Calculated properties

tetragonal TaIrGe [P$\bar{4}$2m, #111] | hybrid DFT (HSE06) | volume 18 A^3/atom
KHg4Bi3 [P4/mmm] | PET-OMat-S (machine-learned potential) | lowest zone-center optical phonon frequency (negative if imaginary) 13.53 cm-1
monoclinic Sc$_4$TiAsTe$_2$ [P2/m, #10] | r²SCAN+rVV10 (remark: not the ground state) | N(E) within ~0.2 eV of E$_F$ 0.535 states/eV per atom | spin polarisation near the Fermi level -10.86 % | highest spin moment of any atom 1.824 Bohr magnetons
Tl2CuCl2Br2 [I4/mmm], +2% biaxial strain in the (110) plane, other dimensions held | MACE-MPA-0 (machine-learned potential) | strain energy 1.988 meV atom⁻¹ | half-trace of the in-plane stress tensor (compression negative) 0.464 GPa
hexagonal lanthanum trihydride (LaH$_3$) [P6$_3$/mmc, #194] | hybrid DFT (HSE06) | formation energy -0.7 eV/atom
1T-vanadium disulfide, 1.5 GPa | rev-vdW-DF2 | N(E) within ~0.2 eV of E$_F$ 0.708 states/eV per atom | Fermi-surface average of v$_F$ 3.281 10⁵ m/s
FeCoNi6 [P4/mmm] | DFT-PBEsol | volume 10 A^3/atom
Pb2CdSnSe4 [R-3m] | BEEF-vdW | volume 29 A^3/atom
triclinic C$_{22}$H$_{24}$S$_2$ [P$\bar{1}$, #2] | GW (G0W0@r²SCAN) | calculated energy gap 4.6 eV
monoclinic KLaSiSe$_2$S$_2$ [P2$_1$, #4] | DFT (r2SCAN) | calculated energy gap 2.9 eV
rhombohedral InGa$_6$N$_4$As$_3$ [R3m, #160] | DFT (r2SCAN) | theoretical density 5.845 g/cm^3 | average nearest-neighbor distance 2.069 Å | unit-cell edge length a 3.582 Å | unit-cell parameter c 62.43 Å | mean distance between the nitrogen site and the 4 closest atoms 2.097 Å
trigonal Ni$_2$Ag$_2$In$_5$Bi [P3m1, #156], biaxial ε$_∥$ = +3%, (0001) plane | DFT-PBEsol | volume 21 A^3/atom
trigonal Y$_3$LuSc$_2$O$_9$ [P3m1, #156], same cell size and shape as La$_3$LuSc$_2$O$_9$ | DFT (r2SCAN) | calculated direct band gap 3.929 eV
anti-ThCr2Si2-type Dy$_2$BiO$_2$, 10 GPa | hybrid DFT (HSE06) | total magnetic moment per atom 2.0 μB per atom
tetragonal MnNi$_5$Fe$_2$ [I4/mmm, #139], biaxial ε$_∥$ = -2%, (001) plane | DFT-PBEsol (remark: doubtful) | strain energy 7.484 meV atom⁻¹
tetragonal Cs$_2$AuH$_5$ [I4mm, #107], biaxial ε$_∥$ = -1%, (001) plane | DFT-PBEsol | CBM effective mass 0.71 mₑ
orthorhombic Cs$_2$SnBrCl$_3$I$_2$ [Aem2, #39] | DFT-PBEsol | calculated energy gap 0.8 eV
triclinic C$_{30}$H$_{12}$O$_4$ [P$\bar{1}$, #2] | rVV10 | volume 10 A^3/atom [measured: volume = 9.88 Å³/atom (298 K, diffraction)]
rhombohedral Pb$_7$S$_3$Se$_3$Te [R3m, #160] | DFT (r2SCAN) | orientationally averaged effective hole mass (harmonic average) 0.163 mₑ
orthorhombic Au$_7$Ag$_2$In$_2$ [Immm, #71] | MACE-MPA-0 (machine-learned potential) | Voigt–Reuss–Hill shear modulus 18.18 GPa | Hill-averaged Young's modulus 51.25 GPa | ν$_H$ 0.409 | longitudinal sound velocity v$_l$ (polycrystalline) 2.909 km/s | transverse elastic wave velocity in the polycrystal 1.139 km/s | θ$_D$^el 142.4 K
trigonal Sb$_2$B$_2$P$_3$As [P3m1, #156] | rSCAN | volume 19 A^3/atom
triclinic C$_{18}$H$_{12}$N$_4$ [P$\bar{1}$, #2] | r²SCAN+D3(BJ)-ATM | CBM effective mass 1.42 mₑ
PbMg2O3 [Immm] | MACE-MPA-0 (machine-learned potential) | lowest zone-center optical phonon frequency (negative if imaginary) -126.7 cm-1
orthorhombic Pb$_2$Sn$_2$STe$_3$ [Pmmm, #47] | DFT (r2SCAN) | calculated energy gap 0.0 eV